Calculations on KLiZrS3 [Cmcm] with DFT (PBEsol) yield a calculated minimum vertical band gap of 1.513 eV.
Calculations on ZnSnSSe [Amm2] (at 6 GPa) with DFT (PBEsol) yield a DOS within ~0.2 eV of EF of 0.257 states/eV per atom and an average electron speed at the Fermi level of 6.199 10⁵ m/s.
Calculations on layered hexagonal aluminium nitride [#194] (relaxed from P63/mmc) with DFT (PBEsol) yield a volume of 9.8 Å3/atom. When AlN (P63mc) is measured, the volume is 10.43 Å³/atom (diffraction).
With DFT (r2SCAN), we obtain for molybdenum digermanide [#62] (+3% [001] uniaxial strain) a calculated electronic band gap of 0.00 eV. Experiment gives unstrained MoGe2 (phase not stated) a band gap of 0 eV (metallic, no gap).
Calculations on Co₂Pd [#187] with DFT (r2SCAN) yield a calculated electronic band gap of 0.00 eV.
Calculations on ordered Zr₀.₅Ti₀.₅Si [#11] with DFT (PBEsol) yield a volume of 16.0 Å3/atom.
With PET-OMat-S+D3(BJ) (machine-learned potential), we obtain for CsVBr₃ [#194] (-3% equibiaxial strain in (0001)) a volume of 30.0 Å3/atom. As measured, unstrained CsVBr3 (P63/mmc) has a volume of 31.36 Å³/atom (diffraction).
Calculations on alpha-gallium orthoarsenate with DFT (PBE) yield a volume of 14.7 Å3/atom. Experimentally, GaAsO4 (P3121) has a volume of 13.61 Å³/atom (173 K, diffraction).
With MACE-MPA-0 (machine-learned potential), we obtain for TiGe₃O₈ [#65] an enthalpy of formation of -2.12 eV per atom.
With AM05, we obtain for MoPbS₄ [#65] a DOS within ~0.2 eV of EF of 0.523 states/eV per atom.
With PET-OMat-S (machine-learned potential), we obtain for ordered Ta₀.₅Nb₀.₅N [#174] (-2.4% equibiaxial strain in (0001)) a volume of 11.2 Å3/atom.
With hybrid DFT (HSE06), we obtain for lead titanium oxide [#155] a calculated minimum vertical band gap of 1.416 eV.
Calculations on an ultrathin sheet of Zr₂P₂ClBr (+1% in-plane biaxial strain) with AM05 (remark: doubtful) yield a VBM depth below vacuum of 4.09 eV.
With PET-OMat-S+D3(BJ) (machine-learned potential), we obtain for Sc₂In₂GaN₅ [#160] a volume of 11.5 Å3/atom.
Calculations on ordered Hf₀.₅Ti₀.₅O₂ [#7] with WC (remark: doubtful: it includes the strain energy of another functional's geometry) yield an enthalpy of formation of -3.47 eV per atom. When HfTiO4 (orthorhombic alpha-PbO2 type, disordered, Pbcn) is measured, the formation enthalpy is -2034 kJ/mol, or -3.513 eV/atom (powder, 298 K, oxide-melt solution calorimetry with tabulated oxide enthalpies).
Calculations on ZrTi₂VSi₄ [#47] (at 10 GPa) with DFT (PBEsol) yield a DOS within ~0.2 eV of EF of 0.554 states/eV per atom.
With DFT (PBE), we obtain for TiCoNiSi6 [P3m1] (-1% uniaxial strain along [1-100]) (remark: doubtful: the average over energy may be far from the value at the Fermi level itself, and can even change the other way) a DOS within ~0.2 eV of EF of 0.248 states/eV per atom.
Calculations on hexagonal-diamond germanium [#194] with PET-MAD-S 1.6 (machine-learned potential) yield a GH of 38.02 GPa, an isotropic Young's modulus in the Voigt–Reuss–Hill (VRH) scheme of 94.07 GPa, a c11 of 114.7 GPa, a c12 of 38.55 GPa, a c13 of 22.82 GPa and a c33 of 139.2 GPa. Measurements on Ge (Fd-3m) find a shear modulus of 54.6 GPa and a Young's modulus of 129 GPa.
Calculations on Ag6NBr3 [Fm-3m] with PBE+D4 yield a volume of 21.8 Å3/atom.
Calculations on TiWC₂ [#166] with vdW-DF-C09 yield a DOS within ~0.2 eV of EF of 0.310 states/eV per atom and an average electron speed at the Fermi level of 6.019 10⁵ m/s.
With PBE+D3, we obtain for Cu₆AlGe [#25] a calculated electronic band gap of 0.00 eV.
Calculations on TiMoN [I41md] (+0.8% biaxial strain in the (001) plane) with DFT (LDA) yield a DOS within ~0.2 eV of EF of 0.842 states/eV per atom.
Calculations on ordered InSe₀.₅S₀.₅ [#6] (-2.4% equibiaxial strain in (001)) with PBE+D3(BJ) yield a calculated minimum vertical band gap of 0.925 eV.
Calculations on Pd₆Ge₂Si [#174] with PET-MAD-S 1.6 (machine-learned potential) yield a volume of 14.8 Å3/atom.